First-principles data

| crystal | symmetry | system | lab value | method | remark | result |
|---|---|---|---|---|---|---|
| Zr2Hf2Se7Te | Cm | at 6 gigapascals | - | vdW-DF-cx | - | density of states N(E) averaged over approximately EF ± 0.4 eV 0.187 states/eV per atom |
| Sr3Ge2O7 | I4/mmm | - | - | r2SCAN | - | hole conductivity effective mass (directional harmonic mean) 1.439 mₑ |
| Ni9Fe2Si | P4/mmm | - | - | BEEF-vdW | - | theoretical band gap Eg 0.0 eV |
| zinc(II) selenide | P6_3mc | under uniaxial strain of -2.4% in the [11-20] direction, other dimensions fixed | unstrained ZnSe (phase not stated): band gap 2.7 eV (300 K, direct; zincblende and wurtzite not distinguished) | HSE06 | - | theoretical band gap Eg 2.5 eV |
| AlTa2Ti3C2 | P3m1 | lattice parameters set to Zr3Ta2AlC2 values | - | LDA | - | theoretical band gap Eg 0.0 eV |
| CuAlSnSe4 | Imma | on the lattice of CuIrSnSe4 | - | r2SCAN | - | theoretical min. direct gap 0.408 eV |
| anatase-type zirconium oxide | I4_1/amd | - | - | r2SCAN | doubtful: it includes the strain energy of another functional's geometry | relative energy vs. the Pca21 polymorph 27.45 meV atom⁻¹ |
| MnPd4Pt | C2/m | - | - | PBEsol | - | atomic volume 14 Å3/atom |
| TiZr2HfN2 | Amm2 | - | - | PET-OMat-S (machine-learned potential) | - | atomic volume 15 Å3/atom |
| Ni12Co3Fe | P4/mmm | - | - | EAM (force field) | - | Hill shear modulus 77.43 GPa; isotropic Young's modulus in the Voigt–Reuss–Hill (VRH) scheme 202.5 GPa; elastic stiffness c11 229.9 GPa; elastic stiffness c12 147.7 GPa; elastic stiffness c13 148.3 GPa; elastic stiffness c33 228.9 GPa |
| TiTaNiCu2 | P4/nmm | -3.6% biaxial strain in the (110) plane | - | LDA | - | theoretical band gap Eg 0.0 eV |
| C8O4Te2 | Pnnm | (001)-plane biaxial strain: +1% | - | r2SCAN+D3(BJ) | - | atomic volume 16 Å3/atom |
| TiCo | Pm-3m | -2.4% uniaxial strain along [111] | - | WC | - | density of states N(E) averaged over approximately EF ± 0.2 eV 1.159 states/eV per atom; mean Fermi speed 3.204 10⁵ m/s; near-EF spin polarization 8.37 %; energy difference ΔE with respect to the unstrained lattice -5.163 meV atom⁻¹; uniaxial stress σ (positive in tension) -4.681 GPa |
| La2NiTiO6 | R-3 | - | - | r2SCAN+rVV10 | not the ground state | magnetic moment 0.2 μB/atom |
| W3MoO12 | Pmmm | - | - | r2SCAN+rVV10 | doubtful | hole conductivity effective mass (directional harmonic mean) 1.690 mₑ |
| Cd2PbS3 | P3m1 | lattice parameters set to PbCd2Se3 values | - | PBEsol | - | theoretical band gap Eg 1.0 eV |
| Y2AsBi | P4/mmm | - | - | HSE06 | - | atomic volume 28 Å3/atom |
| Ruddlesden-Popper Sr2SnO4 | I4/mmm | -3% uniaxial strain along [110] | - | PBEsol | - | energy difference ΔE with respect to the unstrained lattice 6.743 meV atom⁻¹; uniaxial stress σ (positive in tension) -4.844 GPa |
| arsenous chloride | R-3 | - | - | HSE06+D3 | - | atomic volume 34 Å3/atom |
| CoHf6Se2 | P-62m | - | - | r2SCAN | - | atomic volume 19 Å3/atom |
| bismuth oxyselenide | I4/mmm | - | volume 18.49 Å³/atom (diffraction) | PBEsol | - | atomic volume 18 Å3/atom |
| Pd2Sr2TeSeO12 | C2 | - | - | LDA | - | hole conductivity effective mass (directional harmonic mean) 3.578 mₑ |
| Pt6Co5 | Immm | - | - | r2SCAN | - | ΔEf -0.1 eV per atom |
| Pt3BaGe | I4mm | lattice parameters set to BaAu3Ge values | - | MS-B86bl | - | density of states N(E) averaged over approximately EF ± 0.2 eV 0.634 states/eV per atom |
| C22H14N2 | P2_1/c | at 2 gigapascals | - | TASK | doubtful | hole conductivity effective mass (directional harmonic mean) 2.276 mₑ |
| BiSc3O7 | Cmcm | - | - | r2SCAN | - | ρ_calc 5.686 g/cm^3; ⟨dNN⟩ 2.097 Å; a-axis length 7.207 Å; cell length b 10.18 Å; lattice constant c 7.259 Å; mean first-shell distance ⟨R⟩ for the Sc site 2.258 Å |
| Cr2Se2ClI | Pmm2 | - | - | LDA+U | - | highest spin magnetic moment among all atomic sites 3.078 μ_B |
| Pb4Fe4LaCa | P4/mmm | - | - | r2SCAN | - | atomic volume 23 Å3/atom |
| Sn2TiS6 | P-31m | - | - | vdW-DF2 | - | atomic volume 24 Å3/atom |
| PbMg3SrN4 | P1 | P1 ordering, 46% unlike pairs | - | B1WC | doubtful: a label or description may not fit the structure that was computed | theoretical band gap Eg 1.4 eV |
| Re2Sn2Se5Te3 | P3m1 | - | - | rev-vdW-DF2 | - | atomic volume 25 Å3/atom |
| InAlSi2Te6 | P312 | - | - | PBEsol+D3 | - | elastic stiffness c33 39.06 GPa; elastic stiffness c44 11.95 GPa; ν_VRH 0.258 |